DFT results

At the r2SCAN level, AlGa2As3 in I-4m2, no. 119 (external pressure of 0.5 GPa) shows a volume of 22.6 Å³/atom.

According to EV93, Y3Sc2Al2N7 in R-3m has a hole mass (harmonic mean over directions) of 0.464 m_e.

According to PBEsol+U, ZnMgGeSiP4 in I-4, no. 82 has a hole mass (harmonic mean over directions) of 0.367 m_e and an energy of mixing from Zn2GeSiP4 and Mg2GeSiP4 in the I-4 structure of 18.12 meV/atom.

According to PET-OMat-S (machine-learned potential), Na2ZnSnSe3S in Cm has a formation energy of -0.75 eV/atom.

According to PET-OMAD-S (machine-learned potential), Al3N2P in I-4m2, no. 119 (fixed Ga3N2P cell) (remark: without LO-TO splitting) has a highest zone-center phonon of 605 cm-1.

At the PET-OMat-S (machine-learned potential) level, Rh3ZnGa2 in P4/mmm shows an elastic constant C44 of 79.61 GPa, a Poisson's ratio (Hill average) of 0.301, a longitudinal speed of sound in a polycrystal of 5.240 km/s, a transverse speed of sound in a polycrystal of 2.795 km/s and an elastic Debye temperature of 386.7 K.

When unstrained GaTe (C2/m) is measured, the volume is 29.94 Å³/atom (diffraction). According to optB88-vdW, rocksalt GaTe in Fm-3m, no. 225 (+1.5% biaxial strain parallel to (001)) has a volume of 26.6 Å³/atom.

According to r2SCAN, AlIn4PAs4 in Imm2, no. 44 (under uniaxial strain of +1% in the [100] direction) has an energy relative to the unstrained cell of 0.721 meV/atom and a uniaxial stress, positive in tension of 0.861 GPa.

At the r2SCAN level, B5N4Sb in Imm2, no. 44 shows a formation energy of -0.28 eV/atom.

At the r²SCANh level, α-CdSO4 shows a theoretical smallest direct gap of 5.261 eV.

As measured, PbF2 (Fm-3m) has a volume of 17.38 Å³/atom (diffraction). According to AFQMC, β-PbF2 has a volume of 17.1 Å³/atom.

At the HSE06 level, ZnAu2Pd2 in I4/mmm, no. 139 shows a volume of 15.7 Å³/atom.

At the r2SCAN level, MgCa2Te2S in Immm, no. 71 shows a hole mass (harmonic mean over directions) of 0.647 m_e.

At the r²SCAN+SOC level, ZrHf2Ru in P4mm (on the lattice of ZrTa2Ru) shows a density of states within about 0.2 eV of the Fermi level of 0.932 states/eV per atom and a mean Fermi velocity of 3.963 10⁵ m/s.

According to BLYP, C15 Co2Nb (+1% biaxial strain parallel to (001)) has a density of states within about 0.2 eV of the Fermi level of 1.774 states/eV per atom, an energy relative to the unstrained cell of 2.416 meV/atom and a mean in-plane stress, positive in tension of 2.927 GPa.

According to PET-OMat-S (machine-learned potential), CuCoRuW in Pmmm, no. 47 has a lowest optical phonon at the zone centre (negative if imaginary) of 93.82 cm⁻¹.

According to r2SCAN, Ga3InAs3N in Pm, no. 6 has a mean distance from As to its 4 nearest neighbours of 2.471 Å and a mean distance from N to its 4 nearest neighbours of 2.127 Å.

According to PBEsol, AlInMn2 in P4/mmm, no. 123 has a formation energy of 0.02 eV/atom.

At the rigid-ion Morse (force field) level, Sr2SiGeO6 in P21, no. 4 shows a volume of 15.5 Å³/atom.

According to r2SCAN, Y2MgB6 in P6/mmm, no. 191 has a resistivity at 300 K of 34.8 μΩ cm.

At the PBEsol level, Nb2Hf2CN2 in Imm2, no. 44 shows a density of states within about 0.2 eV of the Fermi level of 0.389 states/eV per atom, a shear modulus (Hill average) of 144.0 GPa, a Young's modulus (Hill average) of 363.1 GPa, a Poisson's ratio (Hill average) of 0.261, a longitudinal speed of sound in a polycrystal of 6.373 km/s and a transverse speed of sound in a polycrystal of 3.624 km/s.

At the r2SCAN level, GaIn3Sc4Sr4 in I4mm, no. 107 (uniaxially strained by +2% along [110], zero transverse strain) shows a density of states within about 0.4 eV of the Fermi level of 0.595 states/eV per atom, an energy relative to the unstrained cell of 2.960 meV/atom and a uniaxial stress, positive in tension of 1.512 GPa.

According to DD-RSH-CAM, In2Y2Se5S in Cm, no. 8 has a theoretical band gap of 1.51 eV.

According to PBEsol, MoVTi2N2 in Imm2, no. 44 has a formation energy of -1.07 eV/atom.